In₄GeS₃ [#139], P = 2 GPa / r²SCAN / V/N 21.5 Å³/atom
Bi₂NaLiTe₄ [#65] / GGA-PBEsol / V/N 29.9 Å³/atom
Ga₄MoVZr [#119] / PET-OMAD-S (machine-learned potential) / V/N 15.4 Å³/atom
Ta2Mo5 [R-3m] / EAM (force field) / V/N 16.2 Å³/atom
PbLa₂SrO₆ [#148] / LAK / V/N 17.1 Å³/atom
Al₅In₂P₄As₃ [#160] / r²SCAN / V/N 22.9 Å³/atom
La₂PbO₄ [#227] / GGA-PBEsol / V/N 19.3 Å³/atom
Mn7Pd9 [I4/mmm], at 12 GPa / r²SCAN (remark: not the ground state) / V/N 14.0 Å³/atom
In6WO12 [R-3], +0.8% biaxial strain in the (10-10) plane / r²SCAN / V/N 12.5 Å³/atom; vs experiment: unstrained In6WO12 (R-3): volume 12.19 Å³/atom (diffraction)
Ni₄HfS₄ [#121], ε_biax = +0.5% in the (110) plane / r2SCAN+rVV10 / V/N 16.3 Å³/atom
Nb₁₁Ti [#71], P = 8 GPa / r²SCAN / V/N 17.1 Å³/atom
Sr3Al2O6 [I4/mmm], -1.2% biaxial strain in the (100) plane / SevenNet-0 (machine-learned potential) / V/N 13.1 Å³/atom